At the DFT-r2SCAN level, Ga3ScO6 in R3 shows a volume of 10.1 Å³ per atom.

At the DFT-PBE level, Hf6Fe7Ga16 in I4/mmm shows a volume of 15.3 Å³ per atom.

At the DFT-PBEsol level, MgCd2Zn2Te5 in Imm2 shows a volume of 31.4 Å³ per atom.

According to DFT-PBE, MgCdSn2O6 in R3 (+1% biaxial strain in the (0001) plane) has a volume of 12.7 Å³ per atom.

At the SevenNet-l3i5 (machine-learned potential) level, ordered Si1.5Ge0.5C in Cm (at p = 6 GPa) shows a volume of 12.8 Å³ per atom.

At the DFT-PBEsol level, ordered LiCl0.75Br0.25 in C2/m (+1.2% (010) biaxial strain) shows a volume of 17.4 Å³ per atom.

According to DFT (LDA), CdSnSbBi in Pmm2 (-1% (100) biaxial strain) (remark: doubtful: it relaxed to a cell whose proportions differ from the given one's by over 8%) has a volume of 27.0 Å³ per atom.

At the DFT-r2SCAN level, K3NaCr2O8 in P-3m1 (under uniaxial strain of +1% in the [0001] direction) shows a volume of 15.8 Å³ per atom. Experiment gives unstrained K3NaCr2O8 (P-3m1) a volume of 15.97 Å³/atom (diffraction).

At the DFT-PBEsol level, B2 RuAl in Pm-3m shows a volume of 13.2 Å³ per atom. As measured, it has a volume of 13.39 Å³/atom (diffraction).

According to DFT-PBEsol, simple cubic Sn has a volume of 27.7 Å³ per atom. In the lab, Sn (I41/amd) shows a volume of 27.05 Å³/atom (diffraction).

At the rigid-ion Morse (force field) level, MgZn5O6 in C222 shows a volume of 11.7 Å³ per atom.

According to CHGNet 0.3.0 (machine-learned potential), L12 FeNi3 in Pm-3m (+1% biaxial strain in the (001) plane) has a volume of 11.0 Å³ per atom. When unstrained FeNi3 (Pm-3m) is measured, the volume is 11.14 Å³/atom (diffraction).